At the PBEsol level, YPaO<sub>4</sub> in I4<sub>1</sub>/amd (+3% biaxial strain parallel to (001)) (remark: without LO-TO splitting) shows a top zone-centre optical mode of 635 cm⁻¹.

According to PBEsol, hexagonal delafossite copper scandium oxide (remark: without LO-TO splitting) has a top zone-centre optical mode of 740 cm⁻¹.

At the SevenNet-0 (machine-learned potential) level, alpha-tin in Fd-3m (remark: without LO-TO splitting) shows a top zone-centre optical mode of 155 cm⁻¹. Experiment gives Sn (diamond cubic (alpha-Sn), Fd-3m) a highest zone-centre phonon of 198 cm⁻¹ (film, 300 K, Raman spectroscopy).

According to PBE+U+D3(BJ)-ATM, ScCu<sub>2</sub>InO<sub>4</sub> in P-3m1 (remark: without LO-TO splitting) has a top zone-centre optical mode of 707 cm⁻¹.

At the PBEsol level, CaZnO<sub>2</sub> in P-4m2 (+1.5% biaxial strain parallel to (001)) (remark: without LO-TO splitting) shows a top zone-centre optical mode of 468 cm⁻¹.

According to PBE, CuIn in P4/mmm (remark: without LO-TO splitting) has a top zone-centre optical mode of 134 cm⁻¹.

According to PBE, NaCl-type lithium hydride (+3% [110] uniaxial strain) (remark: without LO-TO splitting) has a top zone-centre optical mode of 632 cm⁻¹. In experiments on unstrained LiH (Fm-3m), the highest zone-centre phonon is 592.4 cm⁻¹.

According to PBE, a sheet of boron nitride (strained +2% along both in-plane axes) (remark: without LO-TO splitting) has a top zone-centre optical mode of 1237 cm⁻¹.